First-principles data

Formula	Symmetry	Case	Method	Remark	Volume [Å3/atom]	experiment
tetragonal ordered Cd0.5Hg0.5O	I-42d, tetragonal	-	r2SCAN+rVV10	-	16.8	Cd0.5Hg0.5O (C2/m): volume = 15.04 Å³/atom (diffraction)
tetragonal Au1 Cu3 Ni2	P4/mmm, tetragonal	-	DFT-PBEsol	-	11.9	-
hexagonal S1 Sn1 Te1	P63mc, hexagonal	+1% strain applied along the [1-100] axis	HSE06+D3(BJ)	-	25.4	-
Hg2Cd3SSe4	Imm2	-	DFT-r2SCAN	-	28.4	-
orthorhombic ordered HgTe0.5Se0.5	Pmn21, orthorhombic	-	rVV10	-	31.6	-
orthorhombic Br2 Cl2 Ge1 In2	Immm, orthorhombic	-	rVV10	-	30.2	-
MgZr4Zn	P4/mmm	-	vdW-DF2	doubtful: it relaxed to a cell whose proportions differ from the given one's by over 8%	22.9	-
monoclinic C3 Mo2 Ta2	C2/m, monoclinic	-	DFT-PBEsol	-	11.7	-
tetragonal Pt2 Rh1 Sn1	P4/mmm, tetragonal	+2.4% strain applied along the [110] axis	r2SCAN+SOC	-	16.0	-
rhombohedral KNbO3	R3m, rhombohedral	-	PET-MAD-S 1.6 (machine-learned potential)	-	13.1	KNbO3 (P4mm): volume = 12.98 Å³/atom (diffraction)
tetragonal Be1 N4 Sn2 Zn1	I-4, tetragonal	-	PET-MAD-S 1.6+D3(BJ) (machine-learned potential)	-	12.1	-
cubic Ba1 K1 Sb1	F-43m, cubic	-	DFT-HSE06	-	46.6	-
trigonal C1 N1 Nb2 Ta2	P3m1, trigonal	biaxially strained by +1% in the (0001) plane	DFT-r2SCAN	-	13.9	-
WNiCu2	P4mm	-	r2SCAN+rVV10	-	12.2	-
AcSBr	P4/nmm	+2.4% uniaxial strain along [001]	DFT-r2SCAN	-	32.6	-
trigonal Au3 Ga2	P-3m1, trigonal	-	HISS+SOC	-	18.4	-
tetragonal ordered PbS0.4Se0.6	I4/mmm, tetragonal	-	DFT (LDA)	-	26.6	-
BiNbO4	Cmc21	-1% biaxial strain in the (001) plane	DFT-r2SCAN	-	13.7	unstrained BiNbO4 (P-1): volume = 13.55 Å³/atom (diffraction)
Li3H3N2	Pm	-	N12	-	8.0	-
tetragonal Au1 Ba2 Ir1 N1	P4/mmm, tetragonal	-	DFT-HSE06	-	25.1	-
CuPt-type PdAg	-	-	DFT-r2SCAN	-	15.9	-
trigonal Se3 Ta1 Te1 W1	P3m1, trigonal	-	rVV10	-	23.4	-
tetragonal Cu1 Rh1 Si2 Ti1	I-4m2, tetragonal	-	BEEF-vdW	-	14.3	-
vacancy-ordered double perovskite Cs2HfBr6	-	-	TM	-	34.3	-
tetragonal Ta1 Te4	P4/mcc, tetragonal	+0.8% strain applied along the [001] axis	DFT-r2SCAN	-	30.5	unstrained Ta1 Te4 (P4cc): volume = 28.89 Å³/atom (diffraction)
AuGaO2	P63/mmc	-	MACE-MPA-0 (machine-learned potential)	-	12.6	-
orthorhombic In9 Mo2 Nb1	Fmmm, orthorhombic	-	r2SCAN+D3(BJ)-ATM	-	20.1	-
Sc2GaP	Cmcm	-1% biaxial strain in the (001) plane	optPBE-vdW	-	19.4	-
monoclinic Al1 Ga1 In2 P4	Pm, monoclinic	-2% strain applied along the [010] axis	GFN1-xTB (tight binding)	-	23.7	-
CdI2-type SiS2	-	+0.75% strain applied along the [11-20] axis	PET-OMAD-S+D3(BJ) (machine-learned potential)	-	16.8	unstrained SiS2 (I-42d): volume = 21.34 Å³/atom (diffraction)
orthorhombic ordered ZrTe0.5S0.5	Pmc21, orthorhombic	-	DFT-PBEsol	-	21.6	-
rocksalt HgSe	-	-	DFT-r2SCAN	-	23.6	HgSe (F-43m): volume = 27.98 Å³/atom (diffraction)